Simulation summary

[r2SCAN] GaInCdO₄ [Cm, No. 8], copper dopant on a cadmium site (Cu_Cd), 1 out of 4: calculated widest gap in the density of states around E_F = 0.387 eV, calculated highest occupied to lowest unoccupied eigenvalue gap = 0.387 eV
[PBEsol] akimotoite (magnesium metasilicate) [R3̄, No. 148], iron dopant on a silicon site (Fe_Si), 12.5% Fe substitution: calculated widest gap in the density of states around E_F = 1.984 eV, calculated highest occupied to lowest unoccupied eigenvalue gap = 0.218 eV [expt.: undoped MgSiO3 (enstatite, Pbca): band gap 8.8 eV (300 K, normal-incidence specular reflectance)]
[DD-RSH-CAM] MgGeAs2 [I-42d], Nb substituting for Mg, 1 in 10 (remark: doubtful): calculated widest gap in the density of states around E_F = 0.535 eV
[DSH] ordered Ga₀.₅Al₁.₅BAs₃ [P3m1, No. 156]: calculated widest gap in the density of states around E_F = 1.038 eV, calculated highest occupied to lowest unoccupied eigenvalue gap = 1.038 eV
[DD-r²SCANH] InAgMg₂Se₄ [I4̄2m, No. 121], gold dopant on a magnesium site (Au_Mg), 10% Au substitution: calculated widest gap in the density of states around E_F = 1.252 eV, calculated highest occupied to lowest unoccupied eigenvalue gap = 1.017 eV, M_tot per cell = 1 μ_B, largest on-site spin moment = 0.254 μ_B
[revPBE0] calciotantite (Ta₄CaO₁₁), selenium dopant on an oxygen site (Se_O) (site 3 of 3), 1 out of 22: calculated widest gap in the density of states around E_F = 3.913 eV, calculated highest occupied to lowest unoccupied eigenvalue gap = 3.913 eV [expt.: undoped Ta4CaO11 (P6322): band gap 4.5 eV (optical transmission)]
[B3PW91] B₅P₂AsSb₂ [C2, No. 5], bismuth dopant on an antimony site (Bi_Sb), 1 out of 8: calculated widest gap in the density of states around E_F = 2.144 eV, calculated highest occupied to lowest unoccupied eigenvalue gap = 2.144 eV
[optB86b-vdW] scheelite hafnium germanate, lead dopant on a germanium site (Pb_Ge), 1 out of 4: calculated widest gap in the density of states around E_F = 2.892 eV, calculated highest occupied to lowest unoccupied eigenvalue gap = 2.892 eV
[HSE06] Ga4SnSb2Te [I-42m], Al substituting for Ga, 1 in 16: calculated widest gap in the density of states around E_F = 0.742 eV, calculated highest occupied to lowest unoccupied eigenvalue gap = 0.742 eV
[vdW-DF-C09] PbBrI [R-3m], neutral Br interstitial, 24-atom cell: calculated widest gap in the density of states around E_F = 2.343 eV, calculated highest occupied to lowest unoccupied eigenvalue gap = 0.000 eV
[HSE06] Ru₃Ta₂Si₂ [R3m, No. 160], platinum dopant on a ruthenium site (Pt_Ru) (site 1 of 3), 1 out of 12: calculated widest gap in the density of states around E_F = 0.796 eV, calculated highest occupied to lowest unoccupied eigenvalue gap = 0.000 eV
[HSE06] chalcopyrite silver gallium sulfide, scandium dopant on a silver site (Sc_Ag), 1 out of 16 (remark: doubtful: a hybrid seldom loses a moment, so this one has probably kept a false state from its start): calculated widest gap in the density of states around E_F = 1.762 eV, M_tot per cell = 0.000 μ_B, largest on-site spin moment = 0.548 μ_B [expt.: undoped AgGaS2 (chalcopyrite, I-42d): band gap 2.73 eV (300 K)]
[HSE06] strontium orthostannate (Sr₂SnO₄) [Cmce, No. 64], zirconium dopant on a strontium site (Zr_Sr), 1 out of 8: calculated widest gap in the density of states around E_F = 3.042 eV, calculated highest occupied to lowest unoccupied eigenvalue gap = 3.042 eV [expt.: undoped Sr2SnO4 (Cmce): optical gap 4.6 eV (roughly, at an unstated temperature, by optical absorption)]
[HSE06] RbGeO₆I [P312, No. 149], neutral helium in an interstitial position (Heᵢ), cell size N_atoms = 27: calculated widest gap in the density of states around E_F = 4.830 eV, calculated highest occupied to lowest unoccupied eigenvalue gap = 4.830 eV
[rVV10] ordered Ga₀.₈₇₅Al₀.₁₂₅Se [P3m1, No. 156], neutral selenium-on-gallium antisite defect (Se_Ga) (site 6 of 7), cell size N_atoms = 48 (remark: doubtful: the moment doesn't fit the electron count, so bands are partly filled on this k-mesh): calculated widest gap in the density of states around E_F = 0.261 eV, calculated highest occupied to lowest unoccupied eigenvalue gap = 0.000 eV
[r²SCANh] iron trigallide (FeGa₃) [P4₂/mnm, No. 136]: calculated widest gap in the density of states around E_F = 1.095 eV, calculated highest occupied to lowest unoccupied eigenvalue gap = 1.095 eV